Crystal & Space group & Case & Method & Remark & Result & observed \\
\hline
Zr4AlSn & I422 & - & mBEEF & - & density of states within about 0.2 eV of the Fermi level 0.736 states/eV per atom & - \\
Al$_6$As$_5$Sb & P3m1, No. 156 & - & PET-MAD-S 1.6 (machine-learned potential) & - & volume 24.0 Å³ per atom & - \\
ScZnIn & F$\bar{4}$3m, No. 216 & - & MS-PBEl & - & volume 21.5 Å³ per atom & - \\
ThSe$_2$Cl$_2$ & C2/m, No. 12 & under biaxial strain of -3% in the (001) plane & HSE06+D3(BJ) & - & lowest optical phonon at the zone centre (negative if imaginary) 43.27 cm⁻¹ & - \\
CaCuTeF & P4/nmm, No. 129 & under biaxial strain of +1.5% in the (001) plane & SevenNet-0 (machine-learned potential) & without LO-TO splitting & highest zone-center phonon 252 cm⁻¹ & - \\
CaPbSeO$_6$ & P312, No. 149 & - & evGW0@PBEsol & - & calculated band gap 3.33 eV & - \\
LaNi$_4$Zn & Cmmm, No. 65 & - & hybrid DFT (HSE06) & - & formation energy -0.29 eV per atom & - \\
SrC$_2$ & P4$_2$/mnm, No. 136 & - & LC-ωPBE & - & calculated smallest direct gap 8.764 eV & - \\
SrZn$_3$Si & I4mm, No. 107 & - & DFT (PBEsol) & - & shear modulus (Hill average) 43.16 GPa; Young's modulus (Hill average) 107.0 GPa; elastic constant C11 131.8 GPa; elastic constant C12 20.06 GPa; elastic constant C13 50.57 GPa; elastic constant C33 110.5 GPa & - \\
TiHfTaGe$_6$ & P2, No. 3 & pressure: 1.5 GPa & DFT (PBEsol) & - & density of states within about 0.2 eV of the Fermi level 0.298 states/eV per atom & - \\
Sb$_4$TeSe$_5$ & Cm, No. 8 & - & r2SCAN+D3(BJ) & - & mean distance from the Sb site to its 6 nearest neighbours 2.914 Å & - \\
ZnV$_2$Te$_4$ & C2/m, No. 12 & - & DFT (r2SCAN) & - & density 6.462 g/cm³; mean distance to the nearest neighbour 2.736 Å; lattice constant a 14.47 Å; lattice constant b 4.024 Å; lattice constant c 6.731 Å; β of the conventional cell 117.3 ° & - \\
Li$_2$CaOTe & P4/mmm, No. 123 & - & DFT (PBEsol) & - & bulk modulus 56 GPa & - \\
Ti3SiC & Pm-3m & - & hybrid DFT (HSE06) & - & calculated band gap 0.00 eV & - \\
Ag$_2$Cu$_3$Al$_2$ & C2/m, No. 12 & uniaxial [001] strain of -3%, laterally clamped & PET-MAD-S 1.6 (machine-learned potential) & - & energy relative to the unstrained cell 7.229 meV/atom; uniaxial stress, positive in tension -5.724 GPa & - \\
rutile-type ZrO2 & P42/mnm & +1% biaxial strain in the (001) plane & WC & - & calculated band gap 3.50 eV & unstrained ZrO2 (phase not stated): band gap = 5.8 eV \\
Hf$_2$ZrS$_3$Se$_3$ & P3m1, No. 156 & pressure: 2 GPa & MACE-MPA-0+D3(BJ) (machine-learned potential) & - & volume 21.9 Å³ per atom & - \\
GeSn6C & P3m1 & - & PET-OMAD-S (machine-learned potential) & - & volume 28.0 Å³ per atom & - \\
Rb$_3$InP$_2$ & Ibam, No. 72 & - & DFT (PBEsol) & - & lowest optical phonon at the zone centre (negative if imaginary) 41.13 cm⁻¹ & - \\
KTlCu$_4$Nb$_2$S$_8$ & Pm, No. 6 & under biaxial strain of -2% in the (100) plane & DFT (r2SCAN) & - & volume 22.8 Å³ per atom & - \\
Ti$_3$Nb$_3$Al$_2$C$_4$ & P$\bar{3}$m1, No. 164 & - & TM & - & calculated band gap 0.00 eV & - \\
BiAsOS$_2$ & Ima2, No. 46 & - & SevenNet-0 (machine-learned potential) & - & volume 19.8 Å³ per atom & - \\
Lu$_3$HfPd$_4$ & Cm, No. 8 & +0.8% strain applied along the [001] axis & DFT (r2SCAN) & without LO-TO splitting & highest zone-center phonon 161 cm⁻¹ & - \\
Ba$_2$MgS$_2$Br$_2$ & I4/mmm, No. 139 & - & hybrid DFT (HSE06) & - & calculated smallest direct gap 3.834 eV & - \\
AlCo3Pt2 & P2/m & on the lattice of FeCo3Pt2 & DFT (r2SCAN) & - & magnetic moment 0.97 μB per atom & - \\
CaMg3Te4 & P-43m & - & DFT (r2SCAN) & - & formation energy -1.18 eV per atom & - \\
Ta$_2$TiV$_2$N$_5$ & P3m1, No. 156 & - & DFT (r2SCAN) & - & formation energy -1.35 eV per atom & - \\
L12 Pd$_3$Sn & Pm$\bar{3}$m, No. 221 & - & vdW-DF2 & without LO-TO splitting & highest zone-center phonon 158 cm⁻¹ & - \\
SrNbO$_3$ & P4/mbm, No. 127 & - & DFT (r2SCAN) & - & volume 13.1 Å³ per atom & SrNbO3 (Pnma): volume = 13.07 Å³/atom (diffraction) \\
VPt & P4/mmm & +2% uniaxial strain along [001] & DFT (r2SCAN) & - & volume 14.2 Å³ per atom & unstrained VPt (P4/mmm): volume = 14.08 Å³/atom (diffraction) \\
CuAuCdGeS$_3$Te & P1, No. 1 & - & DFT (r2SCAN) & - & density 5.993 g/cm³; mean distance to the nearest neighbour 2.357 Å; lattice constant a 5.816 Å; lattice constant b 5.827 Å; lattice constant c 6.743 Å; mean distance from Cu to its 4 nearest neighbours 2.375 Å & - \\
HfSe$_2$ & R$\bar{3}$m, No. 166 & pressure: 1 GPa & HSE06+D3 & - & change in volume -4.138 % & - \\